DFT results

crystal	symmetry	system	functional	remark	mean atomic volume [A^3/atom]	expt.
Y<sub>2</sub>TaNbO<sub>8</sub>	P2	-	DFT-PBEsol	-	12	-
Sc<sub>2</sub>CuAgO<sub>4</sub>	C2/m	under 3 GPa pressure	PET-MAD-S 1.6 (machine-learned potential)	-	13	-
LaY<sub>2</sub>Fe<sub>9</sub>	R-3m	-	DFT-PBEsol	-	15	-
LuAu2	P6/mmm	+2.4% uniaxial strain along [0001]	OFR2	-	20	-
In<sub>3</sub>Y<sub>4</sub>BN<sub>8</sub>	P3m1	under 5 GPa pressure	DFT-PBEsol	-	15	-
Pd<sub>6</sub>NiAl	P4/mmm	-	optPBE-vdW	-	15	-
Si<sub>2</sub>SbTe<sub>2</sub>Se	Pm	-	r²SCAN+rVV10	-	27	-
Cu<sub>4</sub>ZnCdSn<sub>2</sub>S<sub>8</sub>	C2	+1% biaxial strain parallel to (001)	PET-OMat-S (machine-learned potential)	-	21	-
NaCrSe<sub>2</sub>	P-3m1	under 1.5 GPa pressure	DFT-r2SCAN	-	20	NaCrSe2 (R-3m) at ambient pressure: volume 20.34 Å³/atom (4 K, diffraction)
AgNCO	Cmcm	-	r²SCAN+rVV10	-	14	-
LaYAl<sub>2</sub>O<sub>6</sub>	P-3m1	-	DFT-PBEsol	-	12	-
Cr<sub>8</sub>Al	I4/mmm	ε_[001] = -0.5%, uniaxial	DFT-r2SCAN	-	12	-
Mg2CaBN3	P63/mmc	-	PET-OMAD-S (machine-learned potential)	-	14	-
RbVBr<sub>3</sub>	P6<sub>3</sub>/mmc	-	MACE-MPA-0 (machine-learned potential)	-	33	volume 29.85 Å³/atom (diffraction)
YFe<sub>2</sub>Ge<sub>2</sub>	I4/mmm	+0.75% biaxial strain parallel to (001)	DFT-r2SCAN	doubtful: it relaxed to a cell whose proportions differ from the given one's by over 8%	17	-
YbZn<sub>2</sub>P<sub>2</sub>	P-3m1	-	DFT-r2SCAN	-	18	volume 19.02 Å³/atom (diffraction)
ScCoGa<sub>5</sub>	P4/mmm	-	DFT-HSE06	-	16	-
CaPdAl6	P4/mmm	-	AM05	-	19	-
Fe<sub>4</sub>IrCd<sub>5</sub>	P4/mmm	-	SevenNet-l3i5 (machine-learned potential)	-	16	-
V<sub>4</sub>Si<sub>2</sub>CN	P-3m1	-	DFT-r2SCAN	-	11	-
C18H10Cl2O2S2	P21/c	-	r²SCAN+D3(BJ)	-	11	volume 11.04 Å³/atom (130 K, diffraction)
Fe<sub>3</sub>Pt<sub>2</sub>Pd<sub>5</sub>	P4/mmm	-	DFT-PBEsol	-	14	-
Li<sub>2</sub>SnTe<sub>3</sub>	Cm	ordered Imm2 structure	SevenNet-0 (machine-learned potential)	-	33	-
Zr<sub>4</sub>Ru<sub>8</sub>SnGe<sub>3</sub>	Pm-3m	-	DFT-r2SCAN	-	16	-